Calculated properties

Compound & Symmetry & Case & Method & Remark & Compression modulus [GPa] & experimental value \\
\hline
α-tin(II) selenide & Pnma, no. 62 & structure relaxed with r2SCAN+rVV10 & RPA & Reuss's bound; only a stand-in for this quantity & 31 & bulk modulus 31.1 GPa (alpha-SnSe, GeS type, orthorhombic Pnma, synchrotron powder XRD in DAC) \\
ZrGeO4 & I41/a & - & PBE0 & - & 232 & bulk modulus 238 GPa (high-pressure angle-dispersive powder X-ray diffraction) \\
B1 magnesium monosulfide & - & - & PET-OMat, Reuss's bound at 300 K, on a structure that the potential relaxed and DFT didn't & - & 70 & bulk modulus 78.9 GPa \\
YAB (yttrium aluminium borate) & - & - & PBE+D3 & - & 194 & - \\
Bi4Ge3O12 & I-43d & - & PBE0 & - & 50 & - \\
brownmillerite-type dicalcium ferrite & - & - & r2SCAN+rVV10 & - & 141 & - \\
rhombohedral Bi & R-3m & - & r2SCAN+rVV10 & - & 35 & bulk modulus 33 GPa (298 K) \\
orthorhombic PbFeO(BO$_3$) & Pnma, no. 62 & - & LAK, Reuss's bound, as under hydrostatic pressure & - & 69 & - \\
hcp thulium & P6$_3$/mmc, no. 194 & - & DFT (LDA) & - & 50 & bulk modulus 44.4 GPa (300 K) \\
cubic perovskite TlMnCl3 & Pm-3m & - & DFT-PBE & - & 34 & - \\
bcc Fe & Im-3m & - & DFT (LDA) & - & 252 & bulk modulus 172 GPa (α, 293 K) \\
calcite (calcium carbonate) & - & - & vdW-DF2, Reuss's bound, as under hydrostatic pressure & - & 74 & bulk modulus 76.8 GPa (calcite, isotropic polycrystal average) \\